DFT results

r²SCAN gives PrRhAl in Pnma a V/N of 21 A^3/atom.
r2SCAN+U gives the (20-1) surface of CaV2O6 in C2/m a H adsorption energy at an anion site of -0.64 eV.
r²SCAN predicts that V₂Co in I4/mmm has a bulk modulus B0 of 204 GPa.
r²SCAN gives Ti₂Be₂Ga (210) in P4/mbm a specific surface energy of 2.4 J/m2.
r²SCAN predicts that W₃B₂ in P4/mbm has a total magnetic moment per atom of 0.0 Bohr magnetons per atom.
evGW0 gives SrMg₃Zn₁₂S₁₆ in I4̄3m a computed electronic band gap of 4.1 eV.
r2SCAN+U predicts that Mo₉O₂₆ in P2/c has a V/N of 14 A^3/atom. Experimentally, it has a volume of 13.86 Å³/atom (diffraction).
r2SCAN+rVV10 gives BaGa2Sb2 in Pnma an elastic shear modulus of 29 GPa and an E of 71 GPa.
r2SCAN (on a learned potential's structures, which DFT didn't relax again where its forces were small, with any size correction from that potential's own relaxations) gives LuRuO₄ in P2₁/c (remark: here with no correction for the supercell's size) a 3D O vacancy migration barrier of 1.86 eV.
r²SCAN gives ordered Ba₀.₅Sr₀.₅TiO₃ in I4mm a total magnetic moment per atom of 0.0 Bohr magnetons per atom.
r2SCAN+rVV10 gives the (11-20) surface of wurtzite ZnO in P63mc a specific surface energy of 1.4 J/m2.
the study of adsorption in HSE06+D4 (starting from r2SCAN's structures) predicts that the (11-21) surface of HfWSi in P-62m (remark: on one of two sides that nearly tie) has a H adsorption energy (HSE06+D4) of -1.38 eV.